DFT results

formula & symmetry & lab value & functional & remark & result \\
\hline
rhombohedral BaCo$_4$O$_8$ & No. 148 & - & r2SCAN+U & - & highest magnetic moment on any atom 2.84 Bohr magnetons; net magnetization 0.00 T; E(lowest non-FM order) − E(FM) -170 meV per magnetic atom \\
hexagonal NiRu$_3$Rh$_2$ & No. 189 & - & r²SCAN & - & highest magnetic moment on any atom 0.28 Bohr magnetons; net magnetization 0.11 T; abs(P(E$_F$)) 8 %; E(lowest non-FM order) − E(FM) 5 meV per magnetic atom \\
monoclinic Rb$_3$Sc$_2$CrO$_6$ & No. 12 & - & r²SCAN & the magnetic order is undecided & highest magnetic moment on any atom 2.50 Bohr magnetons; net magnetization 0.21 T; E(lowest non-FM order) − E(FM) 0.0 meV per magnetic atom \\
cubic Mn$_3$IrSi & No. 198 & ordered moment = 2.97 μB (for Mn, 10 K, neutron powder diffraction) & r²SCAN & - & highest magnetic moment on any atom 3.78 Bohr magnetons; net magnetization 0.57 T; abs(P(E$_F$)) 27 %; E(lowest non-FM order) − E(FM) -82 meV per magnetic atom \\
TiFeCoGe & P4/nmm & - & r²SCAN & - & highest magnetic moment on any atom 1.43 Bohr magnetons; net magnetization 0.01 T; abs(P(E$_F$)) 2 %; E(lowest non-FM order) − E(FM) -13 meV per magnetic atom \\
orthorhombic sodium ferrate & No. 63 & - & r²SCAN & - & highest magnetic moment on any atom 1.26 Bohr magnetons; net magnetization 0.00 T; E(lowest non-FM order) − E(FM) -6.8 meV per magnetic atom \\
BaMn5Sb4 & I-4m2 & - & r2SCAN+rVV10 & - & highest magnetic moment on any atom 4.33 Bohr magnetons; net magnetization 0.22 T; E(lowest non-FM order) − E(FM) -293 meV per magnetic atom \\
monoclinic BaCaLaRuO$_6$ & No. 4 & - & r²SCAN & - & highest magnetic moment on any atom 1.60 Bohr magnetons; net magnetization 0.00 T; E(lowest non-FM order) − E(FM) -7.4 meV per magnetic atom \\
tetragonal U$_2$Se$_4$S & No. 137 & - & r²SCAN & the magnetic order is undecided & highest magnetic moment on any atom 2.21 Bohr magnetons; net magnetization 0.00 T; abs(P(E$_F$)) 0.0 %; E(lowest non-FM order) − E(FM) -2 meV per magnetic atom \\
hexagonal samarium manganite & - & - & HSE & 4f moments left out & highest magnetic moment on any atom 3.24 Bohr magnetons; net magnetization 0.24 T; E(lowest non-FM order) − E(FM) -28 meV per magnetic atom \\
monoclinic manganese(III) fluoride & No. 15 & ordered moment = 4 μB (monoclinic, for Mn, neutron diffraction) & HSE & - & highest magnetic moment on any atom 3.27 Bohr magnetons; net magnetization 0.85 T; E(lowest non-FM order) − E(FM) 248 meV per magnetic atom \\
hexagonal ScMn$_6$GaSn$_5$ & No. 187 & - & r²SCAN & the magnetic order is undecided & highest magnetic moment on any atom 3.57 Bohr magnetons; net magnetization 0.00 T; abs(P(E$_F$)) 0.0 %; E(lowest non-FM order) − E(FM) -3 meV per magnetic atom \\
hexagonal HfMn$_6$Ga$_2$Ge$_4$ & No. 191 & - & GGA-PBE & - & highest magnetic moment on any atom 2.01 Bohr magnetons; net magnetization 0.71 T; abs(P(E$_F$)) 33 %; E(lowest non-FM order) − E(FM) 21 meV per magnetic atom \\
ZrHgZn & P63/mmc & - & r²SCAN & the magnetic order is undecided & highest magnetic moment on any atom 0.17 Bohr magnetons; net magnetization 0.06 T; abs(P(E$_F$)) 19 %; E(lowest non-FM order) − E(FM) 0.0 meV per magnetic atom \\
tetragonal PdSnF$_6$ & No. 87 & - & r²SCAN & - & highest magnetic moment on any atom 1.46 Bohr magnetons; net magnetization 0.00 T; E(lowest non-FM order) − E(FM) -22 meV per magnetic atom \\
orthorhombic MnThTe$_3$ & No. 63 & - & r²SCAN & - & highest magnetic moment on any atom 4.39 Bohr magnetons; net magnetization 0.00 T; E(lowest non-FM order) − E(FM) -17 meV per magnetic atom \\